DFT results

| crystal | symmetry | case | method | remark | result | experiment |
|---|---|---|---|---|---|---|
| Ni3Co | I4/mmm | +1% [001] uniaxial strain | DFT (PBEsol) | - | lattice parameter along the a axis 3.448 Å; c-axis lattice parameter 7.044 Å; density 9.322 g/cm^3; mean nearest-neighbour distance 2.438 Å; min. Co–1NN distance 2.438 Å; maximum first-shell bond length around cobalt 2.464 Å | - |
| NbTiBa2O6 | P4/mmm | under an applied pressure of 7.5 GPa | DFT (PBEsol) | - | lowest zone-centre optic mode frequency (negative when imaginary) 106.9 cm^-1 | - |
| Zr2HfSe6 | P-3m1 | - | DFT (PBEsol) | - | density 6.805 g/cm^3; mean nearest-neighbour distance 2.763 Å; lattice parameter along the a axis 4.336 Å; c-axis lattice parameter 12.51 Å; mean distance d_avg of the 4 nearest atoms from the Se site 2.823 Å | - |
| Cu5In3O4 | C2 | +0.75% isotropic strain within the (100) plane | DFT (PBE) | - | maximum first-shell bond length around copper 1.864 Å; out-of-plane strain ε⊥ for the (100) orientation -1.093 % | - |
| MgPbS2 | R3m | - | PBE0@PBE | - | computed minimum vertical band gap 3.046 eV | - |
| Ag3Sb | P-6m2 | - | LAK | doubtful | average electron speed at the Fermi level 10.69 10⁵ m/s | - |
| V2Ti2CN | C2/m | (001) biaxial strain, ε∥ = +1%, ε⊥ = 0 | GFN1-xTB (tight binding) | - | strain energy Es 3.169 meV per atom; average in-plane normal stress (+ tensile, − compressive) 3.648 GPa | - |
| ordered Sn0.375Ge0.625 | P3m1 | +2% [1-100] uniaxial strain | DFT (PBE) | - | lattice parameter along the a axis 4.367 Å; c-axis lattice parameter 28.18 Å; density 5.200 g/cm^3; mean nearest-neighbour distance 2.599 Å; min. Sn–1NN distance 2.663 Å; maximum first-shell bond length around tin 2.863 Å | - |
| Ge2SbAsSe5 | P3m1 | - | GLLB-SC | - | harmonic average of the effective mass of holes over crystal directions 0.184 m_e | - |
| ScIn2GaO6 | R3 | - | MACE-MPA-0 (machine-learned potential) | - | average volume per atom 12.1 Å3/atom | - |
| NiRb2Te2 | Immm | [100], [010] shear strain component = +1.5% | DFT-LDA | without LO-TO splitting | highest Γ-point phonon frequency 255 cm^-1 | - |
| Hf2TiVN4 | P2/m | - | HSEsol | - | largest local spin magnetic moment μ_spin 1.804 Bohr magnetons | - |
| K5SnAs3 | P21/c | +0.5% biaxial strain in the (001) plane | DFT (PBEsol) | - | lattice parameter along the a axis 9.253 Å; b 8.298 Å; c-axis lattice parameter 17.70 Å; density 3.086 g/cm^3; mean nearest-neighbour distance 3.023 Å; min. As–1NN distance 2.635 Å | K5SnAs3 (P21/c): a = 9.219 Å (single crystal, 293 K, single-crystal X-ray diffraction, on the paper's own axes) |
| TaO2F | P4/mmm | - | DFT (PBEsol) | - | formation energy per atom -2.87 eV per atom | - |
| cubic ZrO2 | - | - | GW (G0W0 from LDA) | - | computed minimum vertical band gap 5.222 eV | ZrO2 (monoclinic, P21/c): smallest direct gap = 5.3 eV (electron energy loss spectroscopy) |
| GaAuMn6C2 | P4/mmm | (100) biaxial strain, ε∥ = +1%, ε⊥ = 0 | PW91 | doubtful: it includes the strain energy of another functional's geometry | strain energy Es 0.089 meV per atom | - |